Relaxed structures from a DFT study of interstitial Ti in GeTe (R3m)

They can include metastable forms and reference structures, such as a clean host or a free molecule. Learned potentials proposed many of the starting structures, and made any amorphous part.

A periodic cell (Ge25Te25Ti, net moment 2 μB), relaxed in DD-RSH-CAM:
51
Lattice="0 0 -10.8076 10.4285 6.0209 -3.6025 0 -12.0418 -3.6025" pbc="T T T"
Ge 8.356 -4.868 -14.514
Ge 10.408 -1.226 -14.459
Te 2.109 -6.026 -12.955
Te 0.01 -9.649 -12.913
Te 6.284 -6.03 -12.898
Te 4.197 -2.393 -12.94
Te 8.383 -2.383 -12.898
Te 6.257 1.21 -12.903
Te 8.321 4.801 -12.657
Ge 4.153 -7.239 -10.944
Ge 2.032 -3.592 -10.923
Ge 6.21 -3.619 -10.914
Ge 4.138 -0.004 -10.876
Ge 8.313 -0.024 -10.88
Ge 6.263 3.612 -10.932
Ge 10.397 3.64 -10.911
Te 0.006 -4.793 -9.353
Te 8.375 -4.647 -9.368
Te 6.266 -1.185 -9.352
Te 2.1 -8.423 -9.339
Te 4.231 -4.827 -9.295
Te 2.082 -1.193 -9.312
Te 4.124 2.376 -9.25
Te 8.35 2.432 -9.297
Te 10.411 6.007 -9.26
Ge 8.395 4.839 -7.525
Ge 0.062 -9.637 -7.338
Ge 6.037 -5.96 -7.266
Ge 8.338 -2.474 -7.32
Ge 4.148 -2.424 -7.254
Ge 2.118 1.216 -7.334
Ge 6.244 1.187 -7.34
Ge 10.403 1.158 -7.313
Ge 2.078 -6.032 -7.233
Te 0.03 -7.216 -5.735
Te 4.175 -7.234 -5.695
Te 2.132 -3.597 -5.693
Te 6.284 -3.626 -5.75
Te 4.19 0.006 -5.737
Te 8.366 0.053 -5.693
Te 6.052 3.488 -5.689
Ti 8.314 4.794 -4.673
Ge 4.191 2.413 -3.79
Ge 2.073 -8.467 -3.668
Ge 4.142 -4.843 -3.674
Ge 2.121 -1.156 -3.737
Ge 8.294 2.179 -3.666
Ge 6.251 -1.216 -3.629
Te 0.167 -2.471 -2.167
Te 2.048 1.18 -2.048
Ge 0.201 0.11 -0.137

A periodic cell (Ge25Te25Ti, charge -1, net moment 1 μB), relaxed in DD-RSH-CAM:
51
Lattice="0 0 -10.8076 10.4285 6.0209 -3.6025 0 -12.0418 -3.6025" pbc="T T T"
Te 8.386 -7.196 -16.459
Ge 8.31 -4.825 -14.562
Ge 10.403 -1.25 -14.483
Te 4.206 -9.6 -13.054
Te 2.15 -5.989 -12.872
Te 6.258 -6.005 -12.853
Te 4.193 -2.389 -12.89
Te 8.407 -2.416 -12.868
Te 6.288 1.23 -12.869
Te 0.025 -9.628 -12.834
Ge 1.856 -10.959 -11.083
Ge 4.184 -7.048 -11.123
Ge 2.01 -3.697 -10.961
Ge 10.419 -3.628 -10.988
Ge 6.315 3.646 -11.027
Ge 10.417 3.581 -10.959
Ge 6.219 -3.658 -10.916
Ge 4.12 -0.02 -10.947
Ge 8.316 0.008 -10.909
Te 0.04 -12.017 -9.289
Te 4.196 -4.824 -9.314
Te 6.309 -1.16 -9.254
Te 0.07 -4.803 -9.245
Te 8.356 -4.812 -9.233
Te 2.095 -1.179 -9.23
Te 8.348 2.407 -9.241
Te 1.966 -8.397 -9.115
Ge 6.465 1.118 -7.486
Ge 8.234 -2.447 -7.362
Ge 2.038 -6.053 -7.294
Ge 6.268 -6.014 -7.346
Ge 4.119 -2.425 -7.271
Ge 10.398 1.186 -7.318
Ge 8.366 4.819 -7.292
Ge 4.099 -9.664 -7.212
Ti 4.19 2.404 -6.652
Te 0.021 -7.214 -5.685
Te 4.205 -7.206 -5.652
Te 2.11 -3.555 -5.663
Te 8.38 0.017 -5.706
Te 2.094 -10.829 -5.621
Te 6.303 -3.564 -5.639
Te 6.446 3.714 -5.552
Te 4.15 -0.129 -5.513
Ge 2.035 -8.45 -3.761
Ge 2.072 -1.199 -3.775
Ge 10.366 5.985 -3.776
Ge 4.189 -4.832 -3.712
Ge 6.215 -1.236 -3.686
Ge 8.356 2.407 -3.74
Te 0.014 -2.399 -2.022

A periodic cell (Ge25Te25Ti, charge -2, net moment 2 μB), relaxed in DD-RSH-CAM:
51
Lattice="0 0 -10.8076 10.4285 6.0209 -3.6025 0 -12.0418 -3.6025" pbc="T T T"
Ge 8.351 -4.778 -14.628
Te 0.006 -9.642 -12.81
Te 2.13 -6.013 -12.839
Te 6.257 -6.009 -12.839
Te 4.167 -2.421 -12.839
Te 8.356 -2.428 -12.81
Te 6.244 1.188 -12.818
Te 8.369 4.831 -12.846
Ge 4.235 -6.98 -11.107
Ge 2.061 -3.679 -11.006
Ge 6.267 -3.612 -11
Ge 10.412 -3.618 -10.993
Ge 4.151 -0.004 -11.02
Ge 8.384 0.01 -10.953
Ge 6.281 3.626 -11.015
Ge 0.031 -7.229 -10.918
Te 4.183 2.413 -9.432
Te 4.154 -4.844 -9.251
Te 0.039 -4.802 -9.215
Te 8.317 -4.821 -9.188
Te 2.084 -1.198 -9.207
Te 6.287 -1.172 -9.236
Te 10.418 -1.204 -9.234
Te 8.352 2.397 -9.237
Te 1.92 -8.366 -9.108
Ge 1.83 1.054 -7.471
Ge 6.502 1.132 -7.504
Ge 2.056 -6.002 -7.355
Ge 6.26 -6.02 -7.371
Ge 0.039 -2.424 -7.422
Ge 8.273 -2.4 -7.402
Ge 4.186 -2.382 -7.316
Ge 8.352 4.819 -7.3
Ti 4.166 2.403 -6.591
Te 4.15 -7.231 -5.614
Te 2.079 -3.596 -5.604
Te 6.291 -3.592 -5.611
Te 0.013 0.008 -5.634
Te 8.312 -0.003 -5.648
Te 10.411 3.588 -5.586
Te 4.147 -0.178 -5.504
Te 6.431 3.708 -5.546
Ge 2.074 -8.448 -3.814
Ge 0.006 -4.811 -3.796
Ge 2.073 -1.216 -3.789
Ge 6.263 -1.242 -3.752
Ge 8.348 2.408 -3.767
Ge 10.401 6.002 -3.786
Ge 4.203 -4.793 -3.747
Ge 4.154 2.396 -3.606
Te 2.09 1.207 -2.019

A periodic cell (Ge25Te25Ti, charge +2), relaxed in DD-RSH-CAM:
51
Lattice="0 0 -10.8076 10.4285 6.0209 -3.6025 0 -12.0418 -3.6025" pbc="T T T"
Te 8.332 -7.223 -16.325
Ge 6.23 -8.438 -14.524
Ge 8.322 -4.819 -14.461
Ge 10.415 -1.224 -14.476
Te 0.006 -9.609 -12.964
Te 2.098 -6.023 -12.976
Te 4.194 -2.386 -12.965
Te 4.147 -9.636 -12.902
Te 6.267 -6.03 -12.917
Te 8.376 -2.378 -12.919
Te 6.273 1.227 -12.944
Ge 8.493 -7.127 -11.081
Ge 2.178 -10.775 -10.95
Ge 4.117 -7.181 -10.941
Ge 2.028 -3.596 -10.918
Ge 6.204 -3.622 -10.927
Ge 4.149 0.001 -10.877
Ge 8.321 -0.007 -10.88
Ge 10.406 3.606 -10.858
Te 0.006 -4.794 -9.374
Te 8.391 -4.688 -9.379
Te 2.098 -1.2 -9.362
Te 6.26 -1.181 -9.373
Te 0.027 -12.021 -9.326
Te 6.126 -8.493 -9.317
Te 2.096 -8.41 -9.349
Te 4.224 -4.811 -9.325
Te 8.334 2.434 -9.313
Ti 8.308 -7.237 -8.175
Ge 0.074 -9.612 -7.357
Ge 4.241 -9.587 -7.354
Ge 6.058 -5.932 -7.277
Ge 8.324 -2.458 -7.312
Ge 4.142 -2.401 -7.272
Ge 6.261 1.151 -7.338
Ge 10.389 1.178 -7.325
Ge 2.075 -6.011 -7.239
Te 0.021 -7.204 -5.761
Te 6.272 -3.606 -5.768
Te 2.025 -10.866 -5.694
Te 4.193 -7.213 -5.74
Te 2.12 -3.583 -5.715
Te 4.184 0.011 -5.749
Te 8.371 0.055 -5.724
Ge 0.191 -11.92 -3.753
Ge 2.134 -1.139 -3.755
Ge 2.066 -8.438 -3.677
Ge 4.143 -4.818 -3.675
Ge 8.312 2.204 -3.674
Ge 6.254 -1.205 -3.64
Te 0.128 -2.418 -2.171

A periodic cell (Ge25Te25Ti, charge +2, net moment 2 μB), relaxed in DD-RSH-CAM:
51
Lattice="0 0 -10.8076 10.4285 6.0209 -3.6025 0 -12.0418 -3.6025" pbc="T T T"
Te 8.309 -7.236 -16.235
Ge 6.272 -8.412 -14.517
Ge 8.278 -4.85 -14.471
Ge 10.397 -1.209 -14.46
Ge 8.337 2.208 -14.441
Te 0.001 -9.61 -12.965
Te 2.092 -6.013 -12.965
Te 4.185 -2.376 -12.965
Te 6.282 1.223 -12.971
Te 4.138 -9.644 -12.863
Te 6.251 -6.017 -12.92
Te 8.368 -2.372 -12.91
Ge 8.485 -7.134 -11.253
Ge 2.222 -10.751 -10.939
Ge 4.115 -7.204 -10.902
Ge 2.042 -3.6 -10.94
Ge 6.185 -3.599 -10.934
Ge 8.323 -0.06 -10.893
Ge 10.36 3.585 -10.869
Ge 4.144 -0.009 -10.838
Te 8.356 -4.659 -9.455
Te 6.129 -8.495 -9.364
Te 2.1 -1.202 -9.363
Te 6.26 -1.19 -9.362
Te 0.014 -12.025 -9.317
Te 2.089 -8.398 -9.343
Te 0.016 -4.791 -9.348
Te 4.213 -4.807 -9.317
Te 8.336 2.414 -9.318
Ti 8.379 -7.196 -8.215
Ge 4.287 -9.559 -7.398
Ge 0.05 -9.614 -7.335
Ge 2.075 -6.005 -7.252
Ge 4.144 -2.42 -7.254
Ge 8.324 -2.439 -7.337
Ge 10.397 1.147 -7.332
Ge 6.24 1.157 -7.3
Ge 6.073 -5.914 -7.237
Te 0.028 -7.217 -5.76
Te 4.192 -7.2 -5.766
Te 2.039 -10.856 -5.674
Te 2.122 -3.597 -5.705
Te 6.28 -3.599 -5.746
Te 4.193 0.001 -5.741
Te 8.364 0.044 -5.715
Ge 0.243 -11.894 -3.72
Ge 4.102 -4.792 -3.688
Ge 2.12 -1.158 -3.732
Ge 2.057 -8.437 -3.633
Ge 6.259 -1.209 -3.649
Te 0.136 -2.464 -2.25

A periodic cell (Ge25Te25Ti, charge +1, net moment 3 μB), relaxed in DD-RSH-CAM with forces of up to 0.11 eV/Å left:
51
Lattice="0 0 -10.8076 10.4285 6.0209 -3.6025 0 -12.0418 -3.6025" pbc="T T T"
Te 8.337 -7.219 -16.277
Ge 6.275 -8.411 -14.524
Ge 8.336 -4.844 -14.498
Ge 10.402 -1.204 -14.461
Te 2.099 -6.016 -12.968
Te 4.2 -2.376 -12.959
Te 0.006 -9.615 -12.939
Te 4.14 -9.639 -12.881
Te 6.277 -6.012 -12.921
Te 8.373 -2.37 -12.912
Te 6.266 1.22 -12.938
Ge 8.416 -7.174 -11.155
Ge 2.139 -10.798 -10.931
Ge 4.131 -7.208 -10.937
Ge 2.041 -3.593 -10.93
Ge 6.196 -3.602 -10.927
Ge 4.14 0.006 -10.862
Ge 8.32 -0.031 -10.894
Ge 10.392 3.631 -10.896
Te 2.096 -8.4 -9.354
Te 0.014 -4.784 -9.362
Te 8.365 -4.634 -9.406
Te 6.264 -1.184 -9.365
Te 0.001 -12.034 -9.297
Te 6.084 -8.517 -9.333
Te 4.225 -4.812 -9.313
Te 2.094 -1.194 -9.338
Te 8.354 2.435 -9.317
Ti 8.347 -7.215 -8.289
Ge 4.243 -9.586 -7.385
Ge 0.055 -9.617 -7.336
Ge 2.082 -6.007 -7.25
Ge 6.057 -5.937 -7.262
Ge 4.152 -2.423 -7.258
Ge 8.334 -2.449 -7.327
Ge 6.245 1.175 -7.333
Ge 10.404 1.158 -7.324
Te 0.033 -7.203 -5.756
Te 6.286 -3.603 -5.759
Te 4.192 0.006 -5.755
Te 2.055 -10.849 -5.675
Te 4.181 -7.214 -5.733
Te 2.126 -3.589 -5.709
Te 8.37 0.055 -5.712
Ge 0.219 -11.903 -3.72
Ge 2.066 -8.448 -3.66
Ge 4.124 -4.807 -3.689
Ge 2.122 -1.154 -3.735
Ge 8.307 2.206 -3.662
Ge 6.258 -1.202 -3.65
Te 0.162 -2.466 -2.2

A periodic cell (Ge25Te25Ti, charge +2, atomic moments summing to 1.5 μB), relaxed in r2SCAN+rVV10:
51
Lattice="0 0 -10.8076 10.4285 6.0209 -3.6025 0 -12.0418 -3.6025" pbc="T T T"
Te 10.418 -3.604 -16.588
Te 8.293 -7.246 -16.241
Ge 6.29 -8.402 -14.526
Ge 8.276 -4.857 -14.456
Ge 8.348 2.223 -14.451
Ge 10.397 -1.213 -14.449
Te 2.096 -6.011 -12.975
Te 4.184 -2.38 -12.977
Te 6.285 1.231 -12.987
Te 4.133 -9.651 -12.858
Te 6.255 -6.025 -12.928
Te 8.364 -2.369 -12.911
Ge 8.502 -7.125 -11.262
Ge 2.261 -10.732 -10.969
Ge 4.105 -7.194 -10.868
Ge 2.046 -3.588 -10.942
Ge 6.181 -3.592 -10.919
Ge 8.331 -0.067 -10.893
Ge 10.354 3.586 -10.854
Ge 4.141 -0.004 -10.823
Te 6.13 -8.496 -9.352
Te 2.081 -8.407 -9.355
Te 0.022 -4.792 -9.37
Te 8.344 -4.67 -9.442
Te 2.085 -1.205 -9.384
Te 6.256 -1.184 -9.372
Te -0.001 -12.033 -9.316
Te 4.211 -4.798 -9.321
Te 8.326 2.421 -9.326
Ti 8.368 -7.203 -8.19
Ge 4.319 -9.54 -7.414
Ge 0.049 -9.623 -7.302
Ge 8.334 -2.438 -7.338
Ge 6.244 1.144 -7.271
Ge 10.4 1.139 -7.317
Ge 2.082 -5.996 -7.243
Ge 6.091 -5.915 -7.248
Ge 4.143 -2.415 -7.246
Te 0.026 -7.217 -5.769
Te 4.201 -7.201 -5.782
Te 6.282 -3.597 -5.768
Te 4.187 -0.001 -5.75
Te 2.015 -10.866 -5.665
Te 2.126 -3.602 -5.705
Te 8.365 0.046 -5.72
Ge 0.221 -11.909 -3.76
Ge 4.103 -4.785 -3.69
Ge 2.112 -1.153 -3.698
Ge 2.062 -8.44 -3.614
Ge 6.27 -1.209 -3.637
Te 0.121 -2.47 -2.239
